First-principles data

compound, symmetry, system, functional, remark, mean atomic volume [Å³ per atom], experimental value
MoN3Zr4, P6_3/mmc, -, r²SCAN, -, 14.0, -
Cd2S2SeTeZn2, P4/mmm, -, HSE06, -, 21.4, -
FeMo6Nb8Ni, Fmmm, at 3 GPa, PET-MAD-S 1.6 (machine-learned potential), -, 15.9, -
rock-salt tin monosulfide, -, at 1.5 GPa, r²SCAN, -, 23.9, SnS (Fm-3m) at ambient pressure: volume 24.39 Å³/atom (diffraction)
Pt2SnU, P6_3/mmc, (0001) in-plane biaxial strain of +0.8%, BEEF-vdW, doubtful, 23.1, -
D1a Ni4W, -, (110) in-plane biaxial strain of +3%, r²SCAN, -, 11.7, unstrained Ni4W (I4/m): volume 11.67 Å³/atom (diffraction)
stannite-type copper zinc germanium selenide, -, uniaxial strain ∥ [110]: +1%, HSE06, -, 22.2, unstrained Cu2ZnGeSe4 (I-42m): volume 21.73 Å³/atom (diffraction)
Ca2NbO4, I4/mmm, -, r²SCAN, -, 13.5, -
HgMg7S6Se2, P3m1, -, PET-MAD-S 1.6 (machine-learned potential), -, 24.0, -
C6H5ClN2O2, Pc, at 0.5 GPa, rVV10, -, 10.3, "C6H5ClN2O2 (Pc) at ambient pressure: volume 11.31 Å³/atom (293 K, diffraction)"
Ca2Cl3Cs2FH2, Fmmm, -, HSE06, -, 25.8, -
Cu5MnSb, P4/mmm, -, LDA, -, 13.6, -
Pb2SSe, P4/mmm, -, LDA, -, 26.2, -
Cu6PbWS8, F-43m, -, HSE06, -, 20.6, -
Cu2GaIn5P4S4, I-42m, -, PBEsol, -, 22.4, -
TaCrW2C3, R3m, at 3 GPa, PBEsol, -, 10.7, -
PbS2Se2W, P-3m1, -, LDA, -, 20.7, -
Cs4In4Po3Te, Cm, -, PBEsol, -, 43.0, -
AgAuBr6Li8, Immm, -, HSE06, -, 20.6, -
Co2Mg3, P-3m1, -, rMS-RPBEl, doubtful, 18.3, -
AlGaV6, P-4m2, (001) in-plane biaxial strain of -0.5%, PET-OMat-S (machine-learned potential), -, 13.8, -
silver(II) fluoride (AgF2), Cmce, -, LDA, -, 12.9, AgF2 (Pbca): volume 13.59 Å³/atom (diffraction)
O10RhSi4, P4/ncc, -, rVV10, -, 13.9, -
Co2GeV, Fm-3m, -, PBEsol, -, 11.5, -
AgInS2, Amm2, -, r²SCAN, -, 24.8, AgInS2 (R-3m): volume 19.76 Å³/atom (diffraction)
MoNb3Ta2W6, Immm, -, HISS, -, 16.4, -
AgCuS, Cmcm, -1% biaxial strain in the (001) plane, PBEsol+D3, doubtful: it relaxed to a cell whose proportions differ from the given one's by over 8%, 16.5, unstrained AgCuS (Cmcm): volume 18.00 Å³/atom (diffraction)
Al4AsGaN4, I-4m2, uniaxial strain ∥ [001]: -1.5%, PBEsol, -, 12.5, -
FeSi2Ta2, P4/mbm, -, PET-OMat-S (machine-learned potential), -, 14.3, -
Ga2Ni3Sc, P6_3/mmc, uniaxial strain ∥ [0001]: -1%, PBEsol, -, 13.1, -
ZnO, Pm-3m, -, SCAN+rVV10, -, 9.1, "ZnO (P63mc): volume 11.90 Å³/atom (298 K, diffraction)"
AlGaS4Zn, I-4, (001) in-plane biaxial strain of -1.2%, PBEsol, -, 20.1, -